DFT-LDA gives ScAl3As4S16 (space group I-4) an atomic volume of 22.3 A^3/atom.
SG4 predicts that RbAu3Se2 (space group P-3m1) has an atomic volume of 28.2 A^3/atom. Experiment gives it a volume of 28.17 Å³/atom (diffraction).
SevenNet-l3i5 (machine-learned potential) gives TaNi4Al5 (space group P4/mmm) an atomic volume of 12.9 A^3/atom.
DFT (PBEsol) predicts that Hg3STe2 (space group Cm) has an atomic volume of 31.4 A^3/atom.
DFT (PBEsol) gives Sn5GeSe6 (space group C2/m) an atomic volume of 25.5 A^3/atom.
HSE06 hybrid DFT predicts that CaPtGe (space group P213) has an atomic volume of 22.6 A^3/atom. Experiment gives CaPtGe (Pnma) a volume of 19.59 Å³/atom (diffraction).
mBEEF predicts that RbTlIn2Cl4 (space group P2/m) has an atomic volume of 35.4 A^3/atom.
HSE06 hybrid DFT predicts that BaPbCr2O8 (space group I-4) has an atomic volume of 15.0 A^3/atom.